Computed values

PBEsol predicts that TaNb3C2N2 (space group Pm) has a ΔHf of -0.84 eV/atom.

r2SCAN predicts that the Ti4Al2CN (11-20) surface (space group P-3m1) (7.6 Å film) (remark: doubtful: it includes the strain energy of another functional's geometry) has a surface energy σ of 2.47 J/m².

r2SCAN gives the PtCuAl4 (1 0 0) surface (space group I422) (9.2 Å film) a workfunction of 4.27 eV.

r2SCAN gives the rutile titania (1 0 0) surface (space group P42/mnm) (9.2 Å film) (remark: doubtful: it includes the strain energy of another functional's geometry) a surface energy σ of 0.96 J/m². Measurements on TiO2 (rutile, P42/mnm) find a mean surface energy of 2.2 J/m² (surface enthalpy).

rev-vdW-DF2 predicts that N substituting for O (NO) (site 2 of 3) in molybdenum(VI) oxide-II (space group P21/m) (1 in 24) has a cell spin magnetic moment of 0.999 Bohr magnetons and a largest on-site spin moment of 0.492 Bohr magnetons.

PBEsol predicts that a neutral Si vacancy (VSi) (next to 3 Mo, 5 Si and 2 W) in WMoSi4 (space group Cmmm) (48-atom cell, from the pure elements) (remark: doubtful: it includes the strain energy of another functional's geometry) has a ΔEf of 2.91 eV.

PBEsol gives SrZnO2 (space group Pnma) a volume of 13.5 A^3/atom. When SrZnO2 (Pnma) is measured, the volume is 13.90 Å³/atom (diffraction).

PBE+D3(BJ) gives Si substituting for Ga (site 1 of 3) in Ga3AlN3P (space group P3m1) (16.7% Si) a D(E) averaged from about 0.4 eV below to about 0.4 eV above EF of 0.122 states/eV per atom.

HSE06 gives a nanosheet of B4C2TeSe a theoretical bandgap energy of 0.00 eV.

PBE predicts that a (10-11)-cut slab of indium (In) (about 12 Å thick) has a workfunction of 3.74 eV.

MACE-MPA-0 (machine-learned potential) predicts that the LuNaSSe (1 1 0) surface (space group I41md) (11.9 Å film) has a surface energy σ of 0.64 J/m².

LDA gives Si substituting for Ga (SiGa) (site 2 of 2) in GaAlAs2 (space group Cm) (1 in 9) (remark: doubtful: it includes the strain energy of another functional's geometry) a ΔE_sub of 1.50 eV.

PBEsol gives a (110)-cut slab of CoFe (about 12 Å thick) a workfunction of 4.95 eV.

LDA predicts that Ta substituting for W (TaW) (site 4 of 4) in W4S5Se3 (space group P3m1) (1 in 12) (remark: doubtful: it includes the strain energy of another functional's geometry) has a ΔE_sub of -0.71 eV.

PBE gives the Au4N3F3 (1 0 0) surface (space group C2) (17.9 Å film) an average nearest-neighbor distance ⟨dNN⟩ of 2.014 Å, a film thickness t from the outermost nuclear positions of 17.56 Å and a shortest interatomic distance d_min of 1.858 Å.

HSEsol gives Y2Sc2In2GaN7 (space group Imm2) a theoretical bandgap energy of 2.25 eV.